First-principles data

Task: estimate the r2SCAN+rVV10 result for GdBrCl (space group P63mc, #186).
Answer: ΔHf -2.19 eV/atom

Task: estimate the DFT-r2SCAN result for AlB2 (space group P6/mmm, #191).
Answer: ΔHf -0.04 eV/atom
As measured, it has a formation enthalpy of -0.231 eV/atom (298 K).

Q: What does DFT-r2SCAN give for TbThAl4 (space group P6/mmm, #191)?
A: The ΔHf is -0.51 eV/atom.

Task: estimate the vdW-DF3-opt2 result for Ba2AuI2 (space group R-3m, #166).
Answer: ΔHf -1.25 eV/atom

Task: estimate the DFT-r2SCAN result for beta-MgSO4.
Answer: ΔHf -2.12 eV/atom
Experiment gives MgSO4 (Pnma) a formation enthalpy of -1290 kJ/mol (powder, 298.15 K, HCl solution calorimetry by Ko and Daut).

Task: estimate the DFT-r2SCAN result for NaZr3P4 (space group R-3m, #166).
Answer: ΔHf -1.25 eV/atom

Q: What does DFT-r2SCAN give for YThV2Si2 (space group P4mm, #99)?
A: The ΔHf is -0.56 eV/atom.

Task: estimate the DFT-r2SCAN result for ZrIrGe (space group Pnma, #62) (without spin polarization).
Answer: ΔHf -0.93 eV/atom

Task: estimate the r2SCAN+rVV10 result for LaTh2Ni2 (space group Cmmm, #65).
Answer: ΔHf -0.25 eV/atom

Q: What does r2SCAN+rVV10 give for Zr2Nb2Tl2C3 (space group P-3m1, #164)?
A: The ΔHf is -0.60 eV/atom.

Task: estimate the DFT-r2SCAN result for L10 PtZn.
Answer: ΔHf -0.63 eV/atom

Task: estimate the optB86b-vdW result for BiSbBr6 (space group P312, #149).
Answer: ΔHf -0.66 eV/atom